crystal; space group; system; measured; method; result
hexagonal ZnKSb; #194; -; a = 4.54, c = 10.5 Å; DFT-HSE06; "lattice parameter a 4.548 Å; lattice parameter c 10.66 Å; D_calc 3.937 g/cm³; mean distance to the closest neighbouring atom 2.997 Å; min. internuclear distance 2.626 Å"
cubic VCa6O8; #225; Na incorporated on the Ca sublattice, 1 out of 12; -; DFT-PBEsol; "lattice parameter a 9.324 Å; average distance from the impurity site to the 6 nearest atoms 2.413 Å; relative change in mean atomic volume -0.281 %"
monoclinic BaSeS; #11; -; -; r2SCAN+D3(BJ); "lattice parameter a 4.364 Å; lattice parameter b 4.360 Å; lattice parameter c 9.765 Å; D_calc 4.554 g/cm³; mean distance to the closest neighbouring atom 2.586 Å; average distance from Se to the nearest atom 2.272 Å"
tetragonal NiCo5Ir; #107; In incorporated on the Ir sublattice, 1 out of 5; -; DFT-r2SCAN; "lattice parameter a 2.583 Å; lattice parameter c 24.23 Å; average distance from the impurity site to the 12 nearest atoms 2.681 Å; relative change in mean atomic volume 1.240 %"